DFT results

We ran PBEsol on orthorhombic perovskite strontium hafnate [Pnma, no. 62] and found that its static dielectric constant κ is 29.2. Measurements on it find a static permittivity of 31 (ceramic, at 1 MHz).

When ScYO3 [R3c] is calculated with MACE-MPA-0+D3(BJ) (machine-learned potential), the enthalpy of formation is -3.76 eV atom⁻¹.

When orthorhombic lithium manganese silicate (Li2MnSiO4) [Fmm2, no. 42] ((100)-plane biaxial strain: +1%) is calculated with PBE, the magnetization M is 0.00 μB per atom.

When beta-gallium(III) selenide [Cc, no. 9] is calculated with LDA, the D_calc is 5.295 g cm⁻³, the ⟨dNN⟩ is 2.368 angstrom, the a-axis length is 11.45 angstrom, the b is 6.596 angstrom, the c-axis lattice parameter is 7.272 angstrom and the angle β between the conventional lattice vectors a and c is 120.7 °. Experimentally, it has a = 6.66 Å (diffraction structure determination, on the paper's own axes).

We ran PBE on orthorhombic HZO (HfZrO4) [Cmmm, no. 65] ((001)-plane biaxial strain: +1%) and found that its cell volume per atom is 13.1 Å³/atom.

When trigonal Mg2CdZnO4 [P3m1, no. 156] ((11-20)-plane biaxial strain: +3.6%) is calculated with HSE06@PBE, the calculated electronic band gap is 1.96 eV.

When trigonal magnesium orthogermanate (Mg2GeO4) [P-3m1, no. 164] ((0001)-plane biaxial strain: -1%) is calculated with MACE-MPA-0 (machine-learned potential), the cell volume per atom is 11.2 Å³/atom. Experiment gives unstrained Mg2GeO4 (Fd-3m) a volume of 10.01 Å³/atom (diffraction).

When tetragonal Li2BiPO6 [P4/m, no. 83] (external pressure of 6 GPa) is calculated with PET-OMAD-S (machine-learned potential), the cell volume per atom is 9.9 Å³/atom.

When orthorhombic LaYAl2O6 [Imm2, no. 44] is calculated with PBE, the calculated electronic band gap is 4.23 eV.

When V5B2Si T2 phase is calculated with PBE, the magnetization M is 0.00 μB per atom.

We ran PET-OMat-S (machine-learned potential) on trigonal HgCd3S3Se [P3m1, no. 156] (remark: without LO-TO splitting) and found that its top zone-centre optical mode is 275 cm^-1.

We ran MACE-MPA-0 (machine-learned potential) on tetragonal tungsten disilicide [I4/mmm, no. 139] (under biaxial strain of +2% in the (001) plane, other dimensions fixed) and found that its total energy per atom referenced to zero strain is 24.07 meV/atom and its average in-plane normal stress (+ tensile, − compressive) is 13.62 GPa.

When rhombohedral MgCdSnGeO6 [R3, no. 146] ((0001)-plane biaxial strain: -1.5%) is calculated with PET-OMat-S (machine-learned potential), the total energy per atom referenced to zero strain is 5.637 meV/atom and the average in-plane normal stress (+ tensile, − compressive) is -5.317 GPa.

When AgInSn2 [C2/m] is calculated with PBE, the cell volume per atom is 25.5 Å³/atom.

When orthorhombic NiCoB2 [Pmn21, no. 31] is calculated with PET-OMat-S (machine-learned potential), the bulk modulus B0 is 276 GPa.

When orthorhombic GeSiO4 [Imm2, no. 44] (external pressure of 2.5 GPa) is calculated with GLLB-SC (remark: doubtful), the directionally averaged hole effective mass (harmonic mean) is 2.293 m_0.